First-principles data

According to r²SCAN, Ir2W in Pnma has a mean E_vac for a set of vacancies of 3.01 eV.
According to r²SCAN, β-ZrSi in Cmcm has a modulus of rigidity (G) of 98 GPa and a Young's modulus of elasticity of 242 GPa.
At the r²SCAN level, Bi5Sn3La2 in Cmmm shows a net magnetization of 0.00 Bohr magnetons per atom.
According to HSE, TiMgTeO6 in P42nm has a calculated minimum direct band gap of 3.62 eV and a calculated band gap in the presence of spin-orbit coupling of 3.62 eV.
According to r²SCAN, Sn(SO4)F2 in P21/c has a density of 4.18 g/cc, an energy above the lowest-energy combination of other phases of 45 meV per atom and a cohesive energy of the solid of 4.19 eV atom⁻¹.
According to HSE, Hg5In2Te8 in I-4m2 has a calculated energy gap of 0.81 eV. As measured, Hg5In2Te8 (F-43m) has a band gap of 0.7 eV (298 K).
According to r²SCAN, hexagonal NiMg2 in P6222 has a heat of formation of -0.12 eV atom⁻¹. Experiment gives it a formation enthalpy of -0.1367 eV/atom (calorimetry).
According to r²SCAN, Sc4O5 in I4/m has a net magnetization of 0.00 Bohr magnetons per atom.
At the r²SCAN level, Na2NbSi4O11 in I4/m shows a calculated minimum direct band gap of 0.53 eV.
According to r²SCAN, Cu3Mn in Pm-3m has a bulk modulus of 136 GPa.
According to HSE, TiCdYO4F in Pnma has a net magnetization of 0.00 Bohr magnetons per atom.
According to HSE, Sc2LiNaTe4 in Cccm has a calculated energy gap of 1.26 eV.